OsTlOCl4 (C2/m), +3% biaxial strain in the (100) plane by rVV10 -> volume per atom 22.9 Å3/atom
L12-ordered CrPt₃, (001) in-plane biaxial strain of +0.75% by DFT-r2SCAN -> volume per atom 14.9 Å3/atom; vs expt.: unstrained CrPt3 (Pm-3m): volume 14.52 Å³/atom (diffraction)
CuSn2GaO4 (C2/m), +3% uniaxial strain along [001] by DFT-PBEsol -> volume per atom 14.1 Å3/atom
BSiPN4 (R3) by optPBE-vdW -> volume per atom 12.0 Å3/atom
AuIn₃As₂Te₂ (P-4m2), under 2 GPa by DFT-HSE06 -> volume per atom 29.8 Å3/atom
ZrAlGe (P-62m) by PET-OMat-S (machine-learned potential) -> volume per atom 17.9 Å3/atom
HfSn₃Zr₄C₂ (Fmmm) by mBEEF -> volume per atom 19.5 Å3/atom
BeCd₂ZnTe₄ (I-4) by DFT (LDA) -> volume per atom 28.3 Å3/atom
PbHg₂ZnTe₃S (Pmm2) by PET-MAD-S 1.6+D3(BJ) (machine-learned potential) -> volume per atom 33.1 Å3/atom
Al2PAs (P-4m2), at 4 GPa by DFT-PBEsol -> volume per atom 20.7 Å3/atom
scheelite-type calcium molybdate (I4₁/a) by MACE-MPA-0 (machine-learned potential) -> volume per atom 13.8 Å3/atom; vs expt.: volume 12.98 Å³/atom (diffraction)
Ba₄Hf₃ZrO₁₂ (P4/mmm) by AM05 -> volume per atom 14.4 Å3/atom
WMoS₄ (P-6m2) by HSE06+D3(BJ) -> volume per atom 16.7 Å3/atom
Cu₈Ga (I4/mmm) by SG4 -> volume per atom 11.7 Å3/atom
In₄Al₃P₆Sb (Cm) by DFT-PBEsol -> volume per atom 24.2 Å3/atom
TaNbCo₆Al₄ (I4/mmm), (001) in-plane biaxial strain of -1.5% by r2SCAN+rVV10 -> volume per atom 11.8 Å3/atom